crystal, symmetry, theory, result, observed
ZrTl₂Se₃, P2₁/m, r2SCAN+rVV10, Tl 6s orbital occupancy per atom 1.9; mean energy of the filled thallium 6s states measured from the valence band edge -5.03 eV; Tl 6p orbital occupancy per atom 1.0; Zr 4d orbital occupancy per atom 2.6; Se 4p orbital occupancy per atom 4.6; mean energy of the filled selenium 4p states measured from the valence band edge -2.84 eV, -
BaMgSn6, P4/mmm, r2SCAN, Drude plasma frequency 5.30 eV; rms band velocity at the Fermi level 7.76 ×10⁵ m/s; ρ·λ 15.2 ×10⁻¹⁶ Ω m²; minimum plasma energy ħω_p 1.79 eV; largest principal plasma frequency 6.37 eV; ρ_0λ along the best axis 10.8 ×10⁻¹⁶ Ω m², -
C₁₀H₄ClMnO₄S, P1̄, r2SCAN+rVV10, O 2p orbital occupancy per atom 4.4; mean energy of the filled oxygen 2p states measured from the valence band edge -6.81 eV; S 3p orbital occupancy per atom 4.2; mean energy of the filled sulfur 3p states measured from the valence band edge -2.94 eV; Cl 3p orbital occupancy per atom 5.1; mean energy of the filled chlorine 3p states measured from the valence band edge -3.46 eV, -
Hf₆CP₂, P2₁/c, r2SCAN, density of electronic states at ε_F 0.50 per eV per atom, -
LaMg3P3, P63/mmc, r2SCAN, principal component of the electric field gradient at the lanthanum site 1.81 ×10²¹ V/m²; EFG asymmetry parameter η at the La site 0.00; unsigned quadrupole coupling constant (QCC) of La 9.01 MHz; highest pure quadrupole resonance frequency of lanthanum 1.93 MHz, -
AgMoBrCl6, P1, r2SCAN+rVV10 shifted to the HSE06 gap, refractive index at 51° from [001] at a wavelength of 589 nm 0.35; index of refraction at 54° to the b-axis for a wavelength of 589 nm 2.25; index of refraction at 36° to the b-axis for a wavelength of 589 nm 2.73, -
YCo3, R-3m, r2SCAN, average volume per atom 14.7 Å3/atom, volume = 14.79 Å³/atom (diffraction)
HfBaSe₃, Cmcm, r2SCAN+rVV10, electron density-of-states effective mass 0.75 m_0; N_C (300 K) 1.6e+19 cm⁻³; energy distance from the lowest conduction band to the next 0.39 eV; m_h* 0.74 m_0; hole DOS effective mass 2.5 m_0; 300 K effective density of valence-band states N_V 9.7e+19 cm⁻³, -
Ga₃Y₂Si, Pmm2, r2SCAN, density of electronic states at ε_F 0.30 per eV per atom, -
V₂HfCaO₈, I4̄m2, r2SCAN, B/G 2.58; longitudinal sound velocity 6.81 km s⁻¹; shear wave velocity 3.44 km s⁻¹; Debye velocity 3.86 km s⁻¹; Debye characteristic temperature 495 K; lower limit of lattice thermal conductivity 1.4 W/mK, -
PtIrRuNi, P4mm, r2SCAN, mean atoms-in-molecules (AIM) basin volume for Ni 10.1 Å³; mean atoms-in-molecules (AIM) basin volume for Ru 12.6 Å³; mean atoms-in-molecules (AIM) basin volume for Ir 15.1 Å³; mean atoms-in-molecules (AIM) basin volume for Pt 16.0 Å³, -
Sc2V4Zn3C3, C2/c, r2SCAN, principal component of the electric field gradient at the scandium site 3.11 ×10²¹ V/m²; EFG asymmetry parameter η at the Sc site 0.27; unsigned quadrupole coupling constant (QCC) of Sc 16.5 MHz; highest pure quadrupole resonance frequency of scandium 3.52 MHz, -
Ba3CaIr2O9, C2/c, r2SCAN, mean atoms-in-molecules (AIM) basin volume for Ba 23.1 Å³; mean atoms-in-molecules (AIM) basin volume for Ca 10.5 Å³; mean atoms-in-molecules (AIM) basin volume for Ir 10.9 Å³; mean atoms-in-molecules (AIM) basin volume for O 13.1 Å³, -
SiTeSe, C2/m, r2SCAN+rVV10, intensity reflection coefficient at 450 nm 19 %; intensity reflection coefficient at 550 nm 30 %; intensity reflection coefficient at 633 nm 41 %; intensity reflection coefficient at 650 nm 41 %, -
Co₄ErB₄, P4₂/nmc, r2SCAN, principal component of the electric field gradient at the cobalt site -1.91 ×10²¹ V/m²; EFG asymmetry parameter η at the Co site 0.35; unsigned quadrupole coupling constant (QCC) of Co 19.4 MHz; highest pure quadrupole resonance frequency of cobalt 4.11 MHz; principal component of the electric field gradient at the boron site -0.55 ×10²¹ V/m²; EFG asymmetry parameter η at the B site 0.45, -
C₂₄H₃₀CdN₄O₁₀S₂, C2, r2SCAN+rVV10, nearest-neighbour N–H distance 1.01 Å; nearest-neighbour H–C distance 1.08 Å; nearest-neighbour C–O distance 1.25 Å; nearest-neighbour C–C distance 1.38 Å; nearest-neighbour O–S distance 1.44 Å; nearest-neighbour Cd–O distance 2.23 Å, -
MgHf4In5, P4/mmm, r2SCAN, "lightness (L*) 78; CIELAB a* (+ red, − green) 0.00; b* (CIELAB color) 1; metric chroma C*_ab 1", -
Ti3Mo3B4, Amm2, r2SCAN, average interband contribution to Im(ε) in the 800–2500 nm range 31, -
AlRb₃Sb₂, Ibam, r2SCAN+rVV10, electron density-of-states effective mass 0.18 m_0; N_C (300 K) 2e+18 cm⁻³; energy distance from the lowest conduction band to the next 0.73 eV; m_h* 1.0 m_0; hole DOS effective mass 1.9 m_0; 300 K effective density of valence-band states N_V 6.6e+19 cm⁻³, -
NpBa₂Na₃S₆, C2/m, r2SCAN+rVV10, hole eff. mass (b direction) 6.3 m_0; effective mass of holes at 4° to the a-axis 9.0 m_0; m_h* (4° from c*) 48 m_0, -
Zn₄Pd₂Sr, P4₂/mnm, r2SCAN, intensity reflection coefficient at 450 nm 50 %; intensity reflection coefficient at 550 nm 59 %; intensity reflection coefficient at 633 nm 61 %; intensity reflection coefficient at 650 nm 60 %, -
BiAu₄Ag₄, I4/mmm, r2SCAN, nearest-neighbour Au–Au distance 2.85 Å; nearest-neighbour Ag–Ag distance 2.87 Å; nearest-neighbour Au–Bi distance 3.00 Å, -
Sc₃AsP₂, Pnma, r2SCAN, imaginary part of the dielectric constant due to interband transitions at 3 eV 12; imaginary part of the dielectric constant due to interband transitions at 5 eV 10, -
Pa₂CeCs₂Se₆, C2/m, r2SCAN+rVV10, theoretical energy gap including spin-orbit interaction 0.00 eV, -